Formula & Symmetry & Case & experiment & Method & Cell volume per atom [A^3/atom] \\
\hline
LiNbO3-type ZnGeO3 & R3c & - & - & SevenNet-l3i5 (machine-learned potential) & 10.0 \\
triclinic C$_{12}$H$_{8}$N$_{2}$Se$_{4}$ & P$\bar{1}$, #2 & - & - & r²SCAN+D3(BJ)-ATM & 12.5 \\
YCd2Ga2 & I4/mmm & - & - & r²SCAN & 21.7 \\
tetragonal Er2 In1 Pt2 & P4/mbm, #127 & - & - & r²SCAN & 21.5 \\
rhombohedral Cl3 Cs3 Mo1 O3 & R3, #146 & - & - & PET-MAD-S 1.6+D3(BJ) (machine-learned potential) & 27.6 \\
rhombohedral Cs1 La1 Se1 Te1 & R3m, #160 & - & - & HSE06 & 39.7 \\
HgZn4S3Se2 & Imm2 & -2.4% biaxial strain in the (100) plane & - & PET-OMat-S (machine-learned potential) & 22.1 \\
trigonal Cl6 Pu1 Rb2 & P$\bar{3}$m1, #164 & - & Cl6 Pu1 Rb2 (P63mc): volume = 31.11 Å³/atom (diffraction) & HISS & 31.3 \\